Simulation summary

Cr4InAlC2 (P-6m2), (11-20) surface, 4.3 Å film
functional: r2SCAN meta-GGA
remark: doubtful
work function Φ: 4.25 eV

Y2IrSi2 (C2/m), (010) surface, 4.2 Å film
functional: r2SCAN meta-GGA
specific surface energy: 1.72 J m-2

InBi (indium bismuthide) (Pmmn, no. 59), (010) facet, 8.5 Å film
functional: vdW-DF-cx
mean density of states in a window of roughly ±0.2 eV centred on E_F: 0.687 states/eV per atom

Ni2Sn3, film, in (0001) orientation,, about 11 Å thick, with Co for the outermost Ni
functional: HSE12
calculated bandgap energy: 0.00 eV

TaNb2Mo2W6 (Cm, no. 8)
functional: HSE06 hybrid DFT
calculated bandgap energy: 0.00 eV

ordered LiTa0.5Nb0.5O3 (P4mm, no. 99), niobium-site titanium, 1 in 4
functional: r2SCANh
remark: doubtful: a hybrid seldom loses a moment, so this one has probably kept a false state from its start
calculated largest eigenvalue gap in the neighborhood of the Fermi level: 3.053 eV
calculated gap between the highest occupied and lowest unoccupied levels: 0.000 eV
net μ_spin per cell: 0.000 μ_B
largest local magnetic moment (spin contribution): 0.001 μ_B

KI2 (C2/m, no. 12)
functional: r2SCAN meta-GGA
m_e*: 0.82 m_e

stannite copper cadmium germanium selenide (I-42m, no. 121), copper-site gallium, 1 in 8
functional: PET-OMat-S (machine-learned potential)
energy of substitution: 0.47 eV

K3Ta2BiO9 (P-3m1, no. 164), tantalum-site zirconium, 1 in 4
functional: optB88-vdW
remark: doubtful
net μ_spin per cell: 0.208 μ_B
largest local magnetic moment (spin contribution): 0.027 μ_B

Ga5Al2PAs6 (I-4m2, no. 119), arsenic-site antimony (site 2 of 3), 1 in 12
functional: MACE-MPA-0 (machine-learned potential)
energy of substitution: 0.59 eV

L21 TaCo2Al
functional: OFR2
mean density of states in a window of roughly ±0.4 eV centred on E_F: 0.266 states/eV per atom
spin polarization near the Fermi level: 83.02 %
largest local magnetic moment (spin contribution): 1.054 μ_B
lab value: ordered moment 0.75 μB (for Co)

PdTe2 (Pnma), neutral Te vacancy (site 2 of 2), 24-atom cell
functional: r2SCAN+SOC
mean density of states in a window of roughly ±0.4 eV centred on E_F: 0.480 states/eV per atom

WCoPt2 (Cmcm, no. 63)
functional: DFT-LDA
mean density of states in a window of roughly ±0.4 eV centred on E_F: 0.979 states/eV per atom
spin polarization near the Fermi level: -12.12 %
largest local magnetic moment (spin contribution): 0.550 μ_B

ordered TiPtGe0.5Si0.5 (Pm, no. 6), silicon-site antimony (site 3 of 4), 1 in 8
functional: r2SCAN meta-GGA
cell parameter a: 10.27 Å
unit-cell parameter b: 4.192 Å
c-axis length: 10.27 Å
average of the 4 shortest interatomic distances from the doping site: 2.653 Å
relative variation of the volume per atom: 1.125 %

Sc3Zr (Pmmn, no. 59)
functional: OFR2
formation enthalpy: 0.00 eV/atom

Fe4CoGe2 (R-3m, no. 166), neutral antisite cobalt on the iron sublattice (next to 3 Co, 7 Fe and 4 Ge), 28-atom cell
functional: r2SCAN+rVV10
mean density of states in a window of roughly ±0.4 eV centred on E_F: 0.558 states/eV per atom
spin polarization near the Fermi level: -35.17 %
net μ_spin per cell: 43.65 μ_B
largest local magnetic moment (spin contribution): 2.814 μ_B

Na3PoF (Pm-3m), neutral Na vacancy, 40-atom cell, from the pure elements
functional: DFT (PBEsol)
E_f: 2.09 eV

Fe3Al2Si (P63/mmc), neutral Al vacancy, 36-atom cell, from the pure elements
functional: DFT (PBEsol)
E_f: 3.15 eV

ZrTi2Nb6 (C2/m), (100) surface, 9.6 Å film
functional: r2SCAN meta-GGA
work function Φ: 3.53 eV

HfS3 (hafnium trisulfide) (P21/m, no. 11), sulfur-site gold (site 1 of 3), 1 in 24
functional: HSE06+D3(BJ)
remark: doubtful: it includes the strain energy of another functional's geometry
energy of substitution: 1.87 eV

Au2Ag6Sb (Immm, no. 71), (010) facet, 17.4 Å film
functional: r2SCAN meta-GGA
average nearest-neighbour interatomic distance: 2.844 Å
geometric slab thickness excluding atomic radii: 15.86 Å
shortest interatomic distance: 2.785 Å

Cd2HgS3 (P3m1, no. 156), (11-20) facet, 4.1 Å film
functional: PBEsol+D3(BJ)
conduction band minimum below the vacuum level: 3.67 eV

Rh2Pd3, (0001) film, about 11 Å thick ({111} on the underlying cubic axes), with Co for the outermost Rh
functional: DFT (PBEsol)
average nearest-neighbour interatomic distance: 2.566 Å
height difference Δz between the highest and lowest atoms: 8.563 Å
minimum distance d_min from a substitution site to any atom in the rest of the slab: 2.529 Å

Y2IrPt3Al4 (P-4m2, no. 115)
functional: HISS
mean density of states in a window of roughly ±0.4 eV centred on E_F: 0.422 states/eV per atom